Calculated properties

GGA-PBE run on NaYSe2 (space group R-3m), -1.6% biaxial strain in the (0001) plane finished: strain energy = 4.189 meV per atom, average in-plane stress (tensile positive) = -1.638 GPa
PET-OMat-S (machine-learned potential) run on Na3As-type Na₃Sb, biaxial ε∥ = -2%, (0001) plane finished: strain energy = 3.983 meV per atom, average in-plane stress (tensile positive) = -1.139 GPa
WC run on BN (space group F-43m), -3% biaxial strain in the (110) plane finished: cell volume per atom = 5.6 Å³ per atom [measured: unstrained BN (F-43m): volume = 5.91 Å³/atom (diffraction)]
WC run on Zr₂As₂S (space group #164) finished: reciprocal of the direction-averaged inverse hole effective mass = 0.259 m_e
GFN1-xTB (tight binding) run on zinc-blende BAs, biaxial ε∥ = +2.4%, (111) plane finished: reciprocal of the direction-averaged inverse hole effective mass = 0.222 m_e, strain energy = 17.56 meV per atom, average in-plane stress (tensile positive) = 8.525 GPa
r²SCAN run on Ag finished: density of electronic states g(E) within roughly 0.2 eV on either side of the Fermi level = 0.257 states/eV per atom, average electron speed at the Fermi level = 14.71 10⁵ m/s, Drude ħω_p (rms average over x, y and z) = 9.340 eV, orientationally averaged ρλ figure of merit = 8.512 10⁻¹⁶ Ω m² [measured: plasma energy = 9.2 eV (Drude fit with constant interband permittivity)]
PET-OMAD-S (machine-learned potential) run on L21 HfPd₂Al, 4 GPa finished: shear modulus (VRH average) = 28.09 GPa, Hill-averaged Young's modulus = 80.03 GPa, c11 = 205.2 GPa, c12 = 161.8 GPa, c44 = 33.40 GPa, Poisson's ratio (Hill) = 0.424
r²SCAN run on K3OI (space group Pm-3m), at 6 GPa finished: reciprocal of the direction-averaged inverse hole effective mass = 1.198 m_e
GGA-PBEsol run on α-Li₂O finished: lattice parameter a = 4.575 Å, crystallographic density Dx = 2.072 g cm⁻³, mean NN distance = 1.981 Å [measured: a = 4.606 Å (neutron scattering), density = 2013 kg/m³ (298 K)]
GGA-PBEsol run on GaBNP (space group #156), biaxial ε∥ = +3%, (0001) plane (remark: doubtful: the gap is so narrow that the bands may be inverted) finished: reciprocal of the direction-averaged inverse hole effective mass = 0.376 m_e
LAK run on ω-Ti finished: cell volume per atom = 17.9 Å³ per atom [measured: Ti (P63/mmc): volume = 17.66 Å³/atom (diffraction)]
GGA-PBEsol run on rock-salt BaS (space group Fm-3m), -1% biaxial strain in the (001) plane (remark: doubtful) finished: me* = 0.42 m_e